{"compound": "Ba2BiNbO6", "space_group": "P4/mmm", "method": "MACE-MPA-0 (machine-learned potential)", "formation energy [eV/atom]": -2.47}
{"compound": "Li3NbS4", "space_group": "P-43m", "system": "+2.25% biaxial strain in the (001) plane", "method": "DFT (PBEsol)", "remark": "doubtful", "m_e* [m_0]": 1.89}
{"compound": "A15 Mo3Ga", "space_group": "Pm-3n", "system": "+2.25% biaxial strain in the (001) plane", "method": "DFT (PBE)", "average volume per atom [Å^3/atom]": 15.8, "experiment": "unstrained Mo3Ga (Pm-3n): volume = 15.06 Å³/atom (65 K, diffraction)"}
{"compound": "NaMnF4", "space_group": "P21/c", "system": "spins alternating (001) planes", "method": "DFT (PBE)", "average volume per atom [Å^3/atom]": 13.7, "experiment": "NaMnF4 (P21/c): volume = 12.78 Å³/atom (diffraction)"}
{"compound": "In3ScAl2N6", "space_group": "P31m", "method": "r2SCAN meta-GGA", "m_e* [m_0]": 0.21}
{"compound": "3R-gallium selenide", "system": "-1.2% biaxial strain in the (0001) plane", "method": "DFT-LDA", "m_e* [m_0]": 0.28, "experiment": "unstrained GaSe (phase not stated): electron mass = 1.6 m_e (along c, indirect-gap conduction band minimum)"}
{"compound": "Li6CoMnN4", "space_group": "I222", "system": "-0.75% biaxial strain in the (001) plane", "method": "DFT (PBEsol)", "remark": "doubtful", "average volume per atom [Å^3/atom]": 8.5}
{"compound": "Sr4ZrHf3O12", "space_group": "Pmmm", "system": "at 2 GPa", "method": "mBJ", "remark": "doubtful", "reciprocal of the direction-averaged inverse hole effective mass [m_0]": 1.470}